- PtPd [P63/mmc]: revTPSS cell volume per atom 14.8 Å^3/atom
- A15 Ta3Sn, (001) in-plane biaxial strain of -2.4%: DFT-PBEsol cell volume per atom 17.7 Å^3/atom; vs expt.: unstrained Ta3Sn (Pm-3n): volume 18.36 Å³/atom (diffraction)